Computed values

Calculations on KBaTeF [P4/nmm] with r2SCAN+rVV10 yield an atomic volume of 30.3 Å³/atom.
With r2SCAN, we obtain for Ga32 Mg15 O64 Pd1 [#12] an atomic volume of 10.2 Å³/atom.
With r2SCAN, we obtain for Rh4InSn3 [R3] an atomic volume of 17.1 Å³/atom.
With revTPSS, we obtain for C1 Mo1 Ta1 [#129] an atomic volume of 12.7 Å³/atom.
With r2SCAN, we obtain for YBi3O6 [Im-3m] an atomic volume of 16.6 Å³/atom.
Calculations on CsBa2Ta3O10 [P4/mmm] with r2SCAN yield an atomic volume of 15.6 Å³/atom.
Calculations on N5 O1 Rb1 Zr5 [#11] with r2SCAN yield an atomic volume of 13.3 Å³/atom.
With r2SCAN, we obtain for O6 Rb1 Ru2 [#193] an atomic volume of 16.1 Å³/atom.
With r2SCAN, we obtain for Ga1 O6 Sc3 [#206] an atomic volume of 11.4 Å³/atom.
In experiments on BiOI (P4/nmm), the volume is 24.16 Å³/atom (diffraction). Calculations on bismuth oxyiodide [#166] with r2SCAN+D4 yield an atomic volume of 25.7 Å³/atom.
Calculations on Ti3W3Be4Si2 [Amm2] with r2SCAN yield an atomic volume of 12.7 Å³/atom.
Calculations on Ca1 Cl1 N1 Sr1 [#160] with r2SCAN+rVV10 yield an atomic volume of 20.6 Å³/atom.
With r2SCAN+rVV10, we obtain for Cs2 F6 Ga1 In1 [#225] an atomic volume of 18.5 Å³/atom.
Measurements on MnWO4 (P2/c) find a volume of 11.58 Å³/atom (diffraction). Calculations on manganese tungstate [#63] with r2SCAN+U yield an atomic volume of 14.3 Å³/atom.
With r2SCAN+U, we obtain for Cr7 Ir1 O32 Ta8 [#2] an atomic volume of 10.8 Å³/atom.
Calculations on As1 O1 Y1 Zn1 [#166] with r2SCAN yield an atomic volume of 17.4 Å³/atom.
With LAK, we obtain for P34 Si3 Sr18 Zn35 [#156] an atomic volume of 21.3 Å³/atom.
With r2SCANh, we obtain for Ag1 O28 Ta4 Y11 [#3] an atomic volume of 13.2 Å³/atom.
Calculations on Al1 As2 K2 Li1 [#115] with r2SCAN+rVV10 yield an atomic volume of 23.7 Å³/atom.
With r2SCAN, we obtain for Al1 Cd2 Pt5 Si7 [#156] an atomic volume of 17.4 Å³/atom.
With PBEsol, we obtain for Al1 Cu2 Ni1 [#139] an atomic volume of 11.6 Å³/atom.
With r2SCAN+U, we obtain for Al3 O6 V1 [#1] an atomic volume of 8.9 Å³/atom.
Calculations on gallium ferrite [#11] with r2SCAN+U yield an atomic volume of 10.8 Å³/atom.
With r2SCAN, we obtain for Bi1 Hf4 N3 Pb1 [#156] an atomic volume of 17.1 Å³/atom.
Calculations on B1 Hf5 Si3 [#193] with r2SCAN yield an atomic volume of 16.7 Å³/atom.
As measured, Mo1 O7 Te2 (P21/c) has a volume of 14.65 Å³/atom (diffraction). Calculations on Mo1 O7 Te2 [#14] with r2SCAN yield an atomic volume of 15.0 Å³/atom.
Calculations on Cs2 Cu1 K1 O28 Ta8 Y4 [#5] with HSE06 yield an atomic volume of 14.6 Å³/atom.
With r2SCAN0, we obtain for Al15 As1 Be1 Hf7 O40 [#1] an atomic volume of 10.8 Å³/atom.
With r2SCAN, we obtain for Cs2Ca2HfTa2O10 [P21/c] an atomic volume of 15.0 Å³/atom.
With r2SCANh, we obtain for As6 Be5 Mg1 Sr3 [#157] an atomic volume of 20.1 Å³/atom.
With r2SCAN, we obtain for PdHfS2 [P3m1] an atomic volume of 19.2 Å³/atom.
With r2SCAN, we obtain for C4 Ca3 N8 Sn1 [#160] an atomic volume of 14.9 Å³/atom.